{"formula": "tetragonal ordered NbW0.2Mo0.8", "sg": "#123", "xc": "PET-OMat-S (machine-learned potential)", "average volume per atom [Å³ per atom]": 17}
{"formula": "tetragonal Ti3Mo5", "sg": "#123", "xc": "HSE03", "average volume per atom [Å³ per atom]": 16}
{"formula": "tetragonal Cd4SnSe5", "sg": "#139", "xc": "PET-OMat-S (machine-learned potential)", "average volume per atom [Å³ per atom]": 25}
{"formula": "trigonal AuAgCo2In2", "sg": "#156", "xc": "DFT-PBEsol", "average volume per atom [Å³ per atom]": 16}
{"formula": "trigonal TlNiScF6", "sg": "#149", "xc": "optB88-vdW", "average volume per atom [Å³ per atom]": 17}
{"formula": "orthorhombic Ca2PtPdPb4", "sg": "#38", "xc": "DFT-r2SCAN", "average volume per atom [Å³ per atom]": 25}
{"formula": "hexagonal InGeSb", "sg": "#186", "xc": "MACE-MPA-0 (machine-learned potential)", "average volume per atom [Å³ per atom]": 27}
{"formula": "monoclinic SnGeSi7C3", "sg": "#8", "case": "(001)-plane biaxial strain: -4.5%", "xc": "DFT-PBEsol", "average volume per atom [Å³ per atom]": 15}
{"formula": "trigonal NaMgSbI6", "sg": "#149", "xc": "DFT-r2SCAN", "average volume per atom [Å³ per atom]": 39}
{"formula": "W2NiC2", "sg": "P4/mbm", "xc": "DFT-PBE", "average volume per atom [Å³ per atom]": 10}
{"formula": "cubic Rh4Ni3PtGe4", "sg": "#215", "case": "at a pressure of 12 GPa", "xc": "r2SCAN+SOC", "average volume per atom [Å³ per atom]": 14}
{"formula": "monoclinic RbKAgP", "sg": "#11", "xc": "SevenNet-l3i5 (machine-learned potential)", "average volume per atom [Å³ per atom]": 31}
{"formula": "monoclinic Fe10Si", "sg": "#12", "case": "magnetic moments reversed on every other (010) plane", "xc": "DFT-PBEsol", "remark": "doubtful: the cells may differ in a second way, such as a distortion that only some of them made, so their differences needn't come from the stated change", "average volume per atom [Å³ per atom]": 10}
{"formula": "monoclinic Na2Li2TiS2O2", "sg": "#12", "case": "at a pressure of 16 GPa", "xc": "PET-OMat-S (machine-learned potential)", "average volume per atom [Å³ per atom]": 12}
{"formula": "hexagonal Co5Al", "sg": "#189", "case": "(0001)-plane biaxial strain: -2%", "xc": "PET-OMat-S (machine-learned potential)", "average volume per atom [Å³ per atom]": 11}
{"formula": "alpha-B2O3", "sg": "P3121", "case": "started as P3121", "xc": "SCAN", "average volume per atom [Å³ per atom]": 9, "expt.": "volume = 9.05 Å³/atom (diffraction)"}